r2SCAN gives NaBaNb₂O₆ [#225] a calculated band-gap energy of 0.00 eV.
DD-RSH-CAM gives KVCl6 [I-4] a calculated band-gap energy of 3.18 eV.
vdW-DF3-opt2 gives ZrW₂O₈ [#15] a calculated band-gap energy of 3.06 eV. Experiment gives ZrW2O8 (P213) a band gap of 4.0 eV.
r2SCAN+D3 predicts that NaBaAsSe3 [P-3] has a calculated band-gap energy of 2.28 eV.
TASK gives WAs₂Te₂ [#160] a calculated band-gap energy of 0.92 eV.
HSE06 predicts that ordered In₀.₅Ga₁.₅O₃ [#148] has a calculated band-gap energy of 3.90 eV. When In0.5Ga1.5O3 (alloy) is measured, the band gap is 4.55 eV (film).
GW (G0W0@r2SCAN) predicts that YBi₇Au₈O₂₄ [#6] (start: r²SCAN) has a calculated band-gap energy of 2.21 eV.
an optimally tuned hybrid with spin-orbit coupling gives monoclinic GaAlO3 [C2/m] a calculated band-gap energy of 6.54 eV. When GaAlO3 (alloy, R-3c) is measured, the band gap is 6.45 eV (film, XPS energy-loss onset).